DFT results

Crystal & Symmetry & Case & Method & Result & observed \\
\hline
InAlSe$_3$ & R32 & - & PET-MAD-S 1.6 (machine-learned potential) & formation enthalpy -0.8 eV per atom & - \\
In$_4$AsP$_2$Sb & P$\bar{4}$2m & - & PBEsol & longitudinal wave velocity of the polycrystalline aggregate 4.140 km/s; transverse elastic wave velocity in the polycrystal 2.211 km/s; elastic-constant Debye temperature T$_D$ 241.3 K & - \\
Heusler TiAlRu2 & Fm-3m & neutral Ti vacancy, 32-atom cell & PBEsol & mean outward displacement of first-shell atoms from the defect site -0.064 Å; max. displacement of host atoms 0.064 Å & - \\
Ga2AlAsSb2 & Imm2 & (010) surface, 8.6 Å film & HSE06@PBE & VBM depth below vacuum 5.0 eV & - \\
TiSiC$_2$ & P6$_3$mc & - & PET-OMAD-S (machine-learned potential) & lowest zone-centre optic mode frequency (negative when imaginary) 100.0 cm⁻¹ & - \\
ordered GaTe$_{0.5}$Se$_{0.5}$ & P3m1 & 2D form, 2 layers & r2SCAN+D3(BJ) & conduction band minimum below the vacuum level 3.8 eV & - \\
RbF & P6$_3$/mmc & neutral missing F atom (VF), 32-atom cell, F-rich & PBE & formation energy 5.8 eV & - \\
chalcopyrite AgGaSe2 & I-42d & (110) surface, 8.4 Å film & HSE06@PBE & calculated band gap E$_g$ 2.4 eV & bulk AgGaSe2 (I-42d): band gap 1.77 eV (optical transmission edge) \\